Simulation summary

r²SCAN run on GaAl2N3 (gallium aluminum nitride) (P-3m1, trigonal) finished: calculated smallest direct gap = 3.528 eV [measured: GaAl2N3 (alloy, P63mc): band gap = 4.87 eV (film, optical transmittance and reflectance)]
PET-OMat-S (machine-learned potential) run on HfNbN2 (hafnium niobium nitride) (P-6m2, hexagonal) finished: bulk modulus = 288 GPa
SevenNet-0 (machine-learned potential) run on Nb2CN (R-3m, rhombohedral), +0.5% biaxial strain in the (10-10) plane finished: energy relative to the unstrained cell = 0.674 meV/atom, mean in-plane stress, positive in tension = 1.914 GPa
GGA-PBE run on SbGaPAs (R3m) finished: density = 4.210 g/cm³, mean distance to the nearest neighbour = 2.517 Å, lattice constant a = 3.905 Å, lattice constant c = 26.64 Å, mean distance from the Sb site to its 4 nearest neighbours = 3.005 Å
PBE+D3(BJ) run on 1T-SnSe2 (P-3m1), +2% uniaxial strain along [1-100] finished: volume = 25.7 Å³ per atom [measured: unstrained SnSe2 (P-3m1): volume = 25.73 Å³/atom (diffraction)]
GGA-PBEsol run on GaPN2O (Cm, monoclinic) finished: lattice constant a = 5.343 Å, lattice constant b = 8.793 Å, lattice constant c = 5.040 Å, density = 4.061 g/cm³, mean distance to the nearest neighbour = 1.654 Å, β of the conventional cell = 91.29 °
PBE0@PBE run on HfGeSi4N8 (R3m, rhombohedral) finished: calculated band gap = 3.59 eV
MACE-MPA-0 (machine-learned potential) run on CrTaO4 (Cmmm) finished: lowest optical phonon at the zone centre (negative if imaginary) = 73.76 cm⁻¹
GGA-PBEsol run on ordered W1.5Mo0.5IrCu (Pm, monoclinic), +3% biaxial strain in the (010) plane finished: calculated band gap = 0.00 eV
revPBE run on Sr2AlTaO6 (P4/mmm), +2.4% shear strain between [001] and [100] (remark: doubtful) finished: mean electron effective mass = 0.43 electron masses
GGA-PBE run on H4CoO2BrCl (Cm, monoclinic), spins ferromagnetic finished: lattice constant b = 8.443 Å, lattice constant c = 3.694 Å, density = 2.691 g/cm³, mean distance to the nearest neighbour = 1.386 Å, β of the conventional cell = 113.5 °
PET-OMat-S (machine-learned potential) run on VTaNbC3 (vanadium tantalum niobium carbide) (C2/m, monoclinic), C2/m order with 56% unlike pairs finished: formation energy = -0.52 eV per atom
r²SCAN run on BaGa2H2 (barium gallium hydride) (P-3m1, trigonal) finished: lowest optical phonon at the zone centre (negative if imaginary) = 96.87 cm⁻¹
PBEsol+D3(BJ) run on LuAuGe (P63mc), +1.5% uniaxial strain along [11-20] finished: calculated band gap = 0.00 eV
GGA-PBEsol run on Co2Si (cobalt silicide) (Pnma, orthorhombic) finished: formation energy = -0.54 eV per atom [measured: formation enthalpy = -27.6 kcal/mol (298 K, listed as formation energy)]
PBE0@PBE run on CdTeMoO6, isolated sheet, -1.5% uniaxial strain in its plane, at right angles to a shortest lattice vector finished: ionization potential = 9.27 eV